Simulation summary

Compound & Symmetry & System & Method & Remark & Result & measured \\
\hline
La2AgCu & Pmc21 & (110) surface, 11.0 Å film & PBEsol & - & work function 3.78 eV & - \\
monoclinic Zn8Pd4Y & C2/m & - & HSEsol & - & density of states within about 0.4 eV of the Fermi energy 0.365 states/eV per atom & - \\
monoclinic Pb2CN2Br2 & C2/m & - & PBEsol & - & average high-frequency dielectric constant 5.938; directionally averaged long-wavelength refractive index 2.437 & - \\
tetragonal Ru2NpSi2 & I4/mmm & - & v2-sregTM & - & density of states within about 0.2 eV of the Fermi energy 0.725 states/eV per atom; DOS spin polarization near E_F 28.35 %; max. atomic spin moment m_s 3.507 μB & ordered moment 1.5 μB (for Np) \\
MgZr2Pt & - & (110) film, about 12 Å thick, with Ca for the outermost Mg & PBEsol & - & density of states within about 0.2 eV of the Fermi energy 0.820 states/eV per atom & - \\
rhombohedral AlFe3Y2 & R-3m & zirconium atom occupying an yttrium lattice site (ZrY), 1 in 8 & optPBE-vdW & - & density of states within about 0.4 eV of the Fermi energy 0.952 states/eV per atom; DOS spin polarization near E_F -18.76 %; total magnetic moment per cell 14 μB; max. atomic spin moment m_s 1.520 μB & - \\
orthorhombic Ru6V5Mg (001) surface & Immm & 6.3 Å film & HSE06 & doubtful: it includes the strain energy of another functional's geometry & surface energy σ 3.04 J/m² & - \\
cubic CuPdIrTi (110) surface & F-43m & 4.3 Å film & HSE06 & doubtful: the cells may differ in a second way, such as a distortion that only some of them made, so their differences needn't come from the stated change & work function 4.53 eV & - \\